{"formula": "Al3GaN3P", "sg": "P3m1", "xc": "DFT (PBE)", "D(E) averaged from about 0.2 eV below to about 0.2 eV above EF [states/eV per atom]": 0.056, "shear modulus (VRH average) [GPa]": 71.81, "Hill-averaged Young's modulus [GPa]": 184.1, "elastic stiffness coefficient c11 [GPa]": 235.3, "elastic stiffness coefficient c12 [GPa]": 95.46, "elastic stiffness coefficient c13 [GPa]": 80.77}
{"formula": "In2AlPAs2", "sg": "Cm", "case": "(010) surface, 8.4 Å film", "xc": "rSCAN", "remark": "doubtful: it includes the strain energy of another functional's geometry", "surface formation energy [J m⁻²]": 0.68}
{"formula": "SnZrBa2O6", "sg": "Fm-3m", "xc": "DFT-LDA", "bulk modulus K [GPa]": 172}
{"formula": "Te", "sg": "Pm-3m", "xc": "DFT (PBE)", "mean atomic volume [Å³/atom]": 32.5, "experimental value": "Te (P3221): volume = 33.77 Å³/atom (diffraction)"}
{"formula": "γ-AlH3", "case": "(010) slab, 7.4-Å-thick slab", "xc": "HSE06@PBE", "calculated smallest valence-to-conduction band gap at the same k-point [eV]": 4.074, "experimental value": "bulk AlH3 (R-3c): optical gap = 3.72 eV (powder, UV-vis diffuse reflectance absorption edge)"}
{"formula": "Fe2Ni2Tl2Te3S", "sg": "C2", "xc": "DFT-LDA", "remark": "not the ground state", "magnetic moment per atom [Bohr magnetons per atom]": 0.45}
{"formula": "K3CsIBr3", "sg": "Pm-3m", "xc": "DFT (r2SCAN)", "calculated largest Eg near the Fermi energy [eV]": 4.715, "calculated HOMO-LUMO energy gap ΔEHL [eV]": 4.715}
{"formula": "GeSi5", "sg": "Imm2", "case": "(010) surface, 5.8 Å film, hydrogen-capped", "xc": "DFT (r2SCAN)", "IP [eV]": 4.87}
{"formula": "Cd2AsCl", "sg": "P3m1", "case": "(11-20) slab, 8.8-Å-thick slab", "xc": "DFT (PBEsol)", "IP [eV]": 5.18}
{"formula": "HfPtS2Se2", "sg": "Pm", "case": "sheet, 1 layer", "xc": "optB88-vdW", "remark": "doubtful", "IP [eV]": 5.94}
{"formula": "In2Ga2AlP5", "sg": "Cm", "case": "(010) surface, 4.0 Å film", "xc": "DFT (PBEsol)", "calculated band-gap energy [eV]": 1.84}
{"formula": "WMo2", "sg": "Fmmm", "case": "(100) surface, 7.8 Å film", "xc": "DFT (PBEsol)", "E_vac − EF [eV]": 4.19}
{"formula": "FeCoO2", "sg": "P4/mmm", "case": "(110) surface, 4.2 Å film", "xc": "revPBE", "remark": "not the ground state", "magnetic moment per atom [Bohr magnetons per atom]": 1.75}
{"formula": "Si4GeC3", "sg": "P-43m", "case": "H on the C site, dopant: H, 16.7%", "xc": "DFT (PBEsol)", "doped-site bond distance d_avg, averaged over the 4 nearest neighbours [angstrom]": 2.216, "lattice volume change on a per-atom basis [%]": 1.657}
{"formula": "Zn4CdSe5", "sg": "R3m", "case": "(11-20) slab, 4.0-Å-thick slab", "xc": "DFT (PBEsol)", "surface formation energy [J m⁻²]": 0.31}
{"formula": "t-HfO2", "case": "(100) slab, 5.3-Å-thick slab", "xc": "DFT (PBE)", "remark": "doubtful: it includes the strain energy of another functional's geometry", "surface formation energy [J m⁻²]": 1.65}